[r²SCAN] monoclinic La₂CdNiO₆ [P2₁/c, No. 14]: volume = 12.7 Å³/atom
[r²SCAN] B-type lutetia: energy of formation = -3.82 eV/atom; vs lab value: Lu2O3 (Ia-3): formation enthalpy = -1900 kJ/mol
[r2SCAN, against HSE06's band edges] monoclinic ordered ScGa₀.₅Al₀.₅O₃ [P2₁/c, No. 14], interstitial Cl: defect's donor level, below the conduction-band bottom = 3.40 eV, defect's acceptor level, above the valence-band top = 3.27 eV
[r²SCAN] tetragonal KMo₁₄Se₄ [P4/mmm, No. 123]: bulk modulus = 92 GPa
[r2SCAN+U, at the ground state's structure] J-phase Y₄Si₂O₇N₂: estimated depth of Ce³⁺'s 5d level below the conduction band = 0.62 eV
[r²SCAN] orthorhombic ScFeP [Pnma, No. 62]: density = 5.05 g/cm³, energy above competing phases = 62 meV/atom, cohesive energy = 5.09 eV/atom, states at Fermi level = 0.19 per eV per atom
[r²SCAN] orthorhombic Ti₅SiSb₃ [Cmcm, No. 63]: volume = 18.1 Å³/atom
[band alignment in G0W0 (on r2SCAN's bands)] orthorhombic RbLiO [Cmce, No. 64], (100) face: ionisation energy by G0W0 at the most stable face = 3.18 eV, electron affinity by G0W0 = -1.88 eV
[r²SCAN] triclinic ordered NiGe₀.₁₂₅Si₀.₈₇₅ [P-1, No. 2]: adsorption energy of H2O by r2SCAN = -0.62 eV, adsorption energy of NH3 by r2SCAN = -1.04 eV, adsorption energy of H2O less that of NH3 by r2SCAN = 0.42 eV
[r2SCAN+U] orthorhombic NiV₂O₆ (nickel metavanadate) [Pmma, No. 51] (remark: the magnetic order is undecided): largest atomic moment = 1.68 μB, magnetisation = 0.20 T, lead of parallel spins over the best other order = 0.0 meV per magnetic atom
[r2SCAN+rVV10] NaPtGa2 [Pnma]: volume = 18.1 Å³/atom
[r²SCAN] tetragonal Ti₉Pt₂C₈ [I4/mmm, No. 139]: shear modulus = 157 GPa, Young's modulus = 390 GPa
[r2SCAN+rVV10] tetragonal LiBaGa₂AlN₄ [P4₂/m, No. 84]: volume = 12.5 Å³/atom
[r²SCAN] orthorhombic Zr₆CuSi₈S₄ [Cmcm, No. 63]: energy of formation = -1.07 eV/atom
[r²SCAN] hexagonal TiS (titanium(II) sulfide) [P-6m2, No. 187]: elongation of the equilibrium shape = 1, flatness of the equilibrium shape = 1.01, mean surface energy of the equilibrium shape = 1.65 J/m², formation energy of a 5 nm particle = -1.459 eV per atom, sphericity of the equilibrium shape = 0.95, share of the equilibrium shape on {0001} = 2 %
[r²SCAN] YPtSb [F-43m]: volume = 23.8 Å³/atom; vs lab value: volume = 23.05 Å³/atom (diffraction)
[r²SCAN] zeta-Cu₁₀Sb₃: volume = 14.2 Å³/atom
[r²SCAN] Li2HgZn2SnS6 [P-4]: energy of formation = -0.88 eV/atom
[r²SCAN] rhombohedral Rb₁₄Si₄Te₃F₂₄ [R3, No. 146]: shear modulus = 7 GPa, Young's modulus = 20 GPa
[HSE] monoclinic In₇Ga₁₆SbN₂₄ [Pm, No. 6]: net moment = 0.00 μB/atom
[an optimally tuned hybrid (PBE-based)] SbB4As3O16 [P-4]: tuned share of exact exchange at short range = 30.2 %, spread of the Wannier function that it's tuned on = 1.52 Å²
[r2SCAN+rVV10] orthorhombic Mg₂ZnO₃ [Immm, No. 71]: shear modulus = 113 GPa, Young's modulus = 281 GPa
[r²SCAN] orthorhombic Cd₂SnO₄ (cadmium orthostannate) [Pbca, No. 61]: density = 7.42 g/cm³, energy above competing phases = 29 meV/atom, cohesive energy = 3.89 eV/atom
[r²SCAN] trigonal Hf₄TlPbB₆ [P3m1, No. 156]: bulk modulus = 127 GPa
[r²SCAN] monoclinic Co₅NiPt₂ [P2/m, No. 10]: bulk modulus = 219 GPa
[r²SCAN] tetragonal MgFe₂Ir₄Al [P4/mmm, No. 123], (100) face: surface energy = 2.43 J/m2
[r2SCAN+U] triclinic Cu₅ZnGe₅O₁₄(CO₄) [P1, No. 1]: net moment = 0.00 μB/atom
[r²SCAN] orthorhombic RhCu₃H [Imma, No. 74], (011) face (remark: on (011), C next to Rh, H to Cu and Rh): energy of CH4's fragments side by side in r2SCAN = 0.07 eV
[r²SCAN] cubic Mn₈CoNi₃Al₄ [P-43m, No. 215], (210) face: surface energy = 1.98 J/m2
[band alignment (HSE06, as a correction to r2SCAN)] orthorhombic LuHfTaO₆ [P2₁2₁2₁, No. 19], (201) face, against: GaAs (remark: about 0.7 eV less on a face of like energy): limiting barrier from GaAs by HSE06 at the most stable face = 2.19 eV
[r2SCAN+rVV10] tetragonal Ba₃SnTe₅ [I4/mcm, No. 140]: density = 5.66 g/cm³, energy above competing phases = 85 meV/atom, cohesive energy = 3.93 eV/atom
[r2SCAN+rVV10] TlAgMg3Te5 [P1], (130) surface: surface energy = 0.42 J/m2